| compound | symmetry | case | functional | remark | result | measured |
|---|---|---|---|---|---|---|
| PbNb2O6 | #12 | biaxial ε∥ = +1.5%, (001) plane | ωB97X | - | calculated electronic band gap 8.66 eV | - |
| SrIn5 | #191 | - | HSE06 | - | lowest q = 0 optical phonon frequency ν_opt (minus sign if imaginary) 39.17 cm-1 | - |
| Ti3Pt | #223 | biaxial ε∥ = +2%, (111) plane | HSE06 | - | lowest q = 0 optical phonon frequency ν_opt (minus sign if imaginary) 113.0 cm-1 | - |
| NaRhS2 | #164 | +2% uniaxial deformation along [11-20] | r2SCAN | - | static dielectric constant ε0 12.1 | - |
| Fe2Co3Pd | P4mm | - | r²SCAN+rVV10 | - | atomic volume 11.9 Å³ per atom | - |
| AuGaTe2 | I-42d | - | MACE-MPA-0 (machine-learned potential) | - | atomic volume 31.2 Å³ per atom | - |
| CoNi2Cu | #123 | - | HSE06 | - | atomic volume 11.3 Å³ per atom | - |
| ordered Fe2Sb0.5As0.5 | #74 | - | vdW-DF2 | - | atomic volume 16.7 Å³ per atom | - |
| MoAl | #227 | - | r2SCAN | - | theoretical density 6.852 g/cm3; mean nearest-neighbor separation 2.685 Å; a-axis lattice constant 6.200 Å; avg. NN distance at the Mo site (8 neighbors) 2.685 Å | - |
| LiZn2ScSe4 | I-42m | at 1 GPa | vdW-DF3-opt2 | - | calculated Eg (direct) 2.138 eV | - |
| Ag2HgGeS4 | #121 | -3% (001) biaxial strain, out-of-plane dimension fixed | HSE06 | without LO-TO splitting | highest phonon wavenumber at q = 0 (without LO–TO splitting) 414 cm-1 | - |
| YZrCu2Sn2 | P-6m2 | - | PBEsol | without LO-TO splitting | highest phonon wavenumber at q = 0 (without LO–TO splitting) 220 cm-1 | - |
| BaSr3Ca4Sb4 | #38 | - | HSE06 | - | energy relative to the composition-weighted average of SrCaSb and BaCaSb in their I4/mmm forms 4.186 meV per atom | - |
| NaCd2AlS4 | #121 | - | AM05 | - | CBM effective mass 0.21 mₑ | - |
| Mg2SiO4 | Cmc21 | at 15 GPa | PET-MAD-S 1.6 (machine-learned potential) | - | atomic volume 8.1 Å³ per atom | Mg2SiO4 (Pnma) at ambient pressure: volume 10.34 Å³/atom (296 K, diffraction) |
| TiAgAl2 | #225 | - | RPA@PBEsol | doubtful: it includes the strain energy of another functional's geometry | ΔEf -0.06 eV per atom | - |
| K3PS4 | #217 | - | TASK | - | calculated electronic band gap 3.95 eV | - |
| Lu2BiPO8 | #5 | - | r²SCAN+rVV10 | - | ΔEf -2.71 eV per atom | - |
| CuC2N2Se2 | P-1 | on the lattice of CuC2N2S2 | r²SCAN+D3(BJ) | - | net spin moment 0.14 μ_B/atom | - |
| WTi4C5 | #87 | - | HSE06 | doubtful: it includes the strain energy of another functional's geometry | ΔEf -0.87 eV per atom | - |
| Yb4Sb2O | #139 | - | r2SCAN | - | atomic volume 24.3 Å³ per atom | - |
| AuPbBi | #216 | - | r2SCAN | - | lowest q = 0 optical phonon frequency ν_opt (minus sign if imaginary) 60.90 cm-1 | - |
| Rb2BiIO6 | #225 | - | r2SCAN | doubtful: two programs disagree under PBEsol | reciprocal of the direction-averaged inverse hole effective mass 1.337 mₑ | - |
| NbWVO9 | #156 | - | optB86b-vdW | - | net spin moment 0.00 μ_B/atom | - |
| RhCo2Sn | P4/mmm | - | PBEsol | - | isotropic aggregate VP 5.186 km/s; transverse sound velocity vt of the polycrystalline aggregate 2.528 km/s; Debye temperature from elastic constants 355.6 K | - |
| TiNi2Sn | Fm-3m | - | MACE-MPA-0 (machine-learned potential) | - | lowest q = 0 optical phonon frequency ν_opt (minus sign if imaginary) 101.5 cm-1 | - |
| Mg3BAsO3 | #194 | - | r2SCAN | without LO-TO splitting | highest phonon wavenumber at q = 0 (without LO–TO splitting) 1385 cm-1 | - |
| In2AlGaTe4 | #121 | - | LDA | without LO-TO splitting | highest phonon wavenumber at q = 0 (without LO–TO splitting) 309 cm-1 | - |
| Pb3Zn2S3Te2 | #160 | - | BEEF-vdW | doubtful: it includes the strain energy of another functional's geometry | ΔEf -0.42 eV per atom | - |
| Ga2AlPTe3 | #8 | - | HSE06 | - | calculated electronic band gap 0.82 eV | - |
| NaMg2Cd2P3 | #166 | - | r2SCAN | doubtful | CBM effective mass 0.11 mₑ | - |
| D019 MoIr3 | - | - | HSE12s | doubtful | density of electronic states g(E) within roughly 0.2 eV on either side of the Fermi level 0.421 states/eV per atom | - |